Task: estimate the r2SCAN+rVV10 result for the (010) surface of orthorhombic SrNa2I4 (Cmmm).
Answer: E_surf 0.23 J/m2

Task: estimate the r²SCAN result for Co2SiO4 (Fd-3m) (remark: the magnetic order is undecided).
Answer: maximum local magnetic moment 2.56 Bohr magnetons
As measured, Co2SiO4 (orthorhombic, Pnma) has an ordered moment of 3.3 μB (for Co, 4.2 K).

Q: What does the study of adsorption in HSE06+D4 (starting from r2SCAN's structures) give for the (100) surface of tetragonal BiCuSbAs (P4/mmm)?
A: The H adsorption energy (HSE06+D4) is -0.11 eV.

Task: estimate the r2SCAN+rVV10 result for Ti2GeO6 (Ibam).
Answer: magnetic moment per atom 0.00 μ_B/atom

Q: What does r2SCAN+rVV10 give for monoclinic MoLuO4 (C2/c)?
A: The calculated density is 7.98 g/cm3, the decomposition energy ΔEd (compound minus competing phases) is 11 meV per atom and the cohesion energy is 6.61 eV/atom.

Q: What does r²SCAN give for cobalt pentlandite (Co9S8)?
A: The cell volume per atom is 13.5 Å³/atom.
In the lab, it shows a volume of 14.39 Å³/atom (diffraction).

Task: estimate the DFT-LDA result for B in an interstitial position (B_i) in orthorhombic PdGe.
Answer: binding energy (BE) of one additional B atom -2.57 eV, ΔV on adding one B atom 12.3 Å^3 and B-induced change in net cell magnetic moment (one atom added) 0.00 Bohr magnetons

Q: What does r²SCAN give for the (110) surface of tetragonal AlFe3Mn4 (P4mm)?
A: The vacuum work function is 4.54 eV.

Task: estimate the r²SCAN result for tetragonal Ga4CoFe (I4/mmm).
Answer: average vacancy-set energy 1.33 eV

Task: estimate the r²SCAN result for the (11-20) surface of rhombohedral BiSc2Se (R-3m).
Answer: r2SCAN molecular adsorption energy of NH3 -1.26 eV

Task: estimate the r2SCAN, against HSE06's band edges result for S in an interstitial position (S_i) in beta-Si3N4.
Answer: donor transition level below the conduction band minimum 4.41 eV, acceptor energy level EA measured from the top of the valence band 2.98 eV and deepest defect energy level (above the VBM or below the CBM, whichever is closer) 2.79 eV

Q: What does r2SCAN+U give for triclinic W2CoYO8 (P1)?
A: The cell volume per atom is 11.9 Å³/atom.

Task: estimate the the study of adsorption in HSE06 (starting from r2SCAN+rVV10's structures) result for the (101) surface of paraelectric SbSI (Pnma).
Answer: CO adsorption energy (HSE06) -0.07 eV

Q: What does HSE give for monoclinic La16Mo7O48Se (Cm)?
A: The calculated band gap including spin-orbit coupling is 4.96 eV, the calculated density is 5.38 g/cm3 and the decomposition energy ΔEd (compound minus competing phases) is 61 meV per atom.

Task: estimate the r²SCAN result for a neutral missing O atom (V_O) in rhombohedral YLaO2 (R-3m) (O-rich).
Answer: ΔEf 6.79 eV

Task: estimate the r2SCANh result for Sr24W7SeO48 (P-1).
Answer: cell volume per atom 14.1 Å³/atom

Task: estimate the r²SCAN result for SrRh2As2 (I4/mmm).
Answer: calculated density 7.38 g/cm3, decomposition energy ΔEd (compound minus competing phases) 8 meV per atom, cohesion energy 4.57 eV/atom and DOS at EF 0.60 per eV per atom

Q: What does r²SCAN give for hexagonal Al3Zr10Sb3 (P-62m)?
A: The magnetic moment per atom is 0.00 μ_B/atom.

Q: What does HSE give for Mg2ZnSeS2 (Cmc21)?
A: The magnetic moment per atom is 0.00 μ_B/atom.

Q: What does r2SCAN0 give for Be35MoO36 (P3m1)?
A: The calculated density is 3.29 g/cm3 and the decomposition energy ΔEd (compound minus competing phases) is 95 meV per atom.

Task: estimate the r²SCAN result for rhombohedral NpHo6O12 (R-3).
Answer: calculated density 9.04 g/cm3 and decomposition energy ΔEd (compound minus competing phases) -64 meV per atom

Q: What does r²SCAN give for Pu3InN (Pm-3m)?
A: The maximum local magnetic moment is 4.54 Bohr magnetons, the Js is 1.61 T, the spin polarization ratio at the Fermi energy (absolute value) is 93 % and the min(E_non-FM) − EFM is 52 meV per magnetic atom.

Q: What does r²SCAN give for ZrMoN (P4/nmm)?
A: The calculated density is 8.26 g/cm3, the decomposition energy ΔEd (compound minus competing phases) is 26 meV per atom and the DOS at EF is 0.39 per eV per atom.

Task: estimate the r²SCAN result for monoclinic W2O11P2 (P21/m).
Answer: calculated density 5.21 g/cm3, decomposition energy ΔEd (compound minus competing phases) 5 meV per atom and cohesion energy 5.90 eV/atom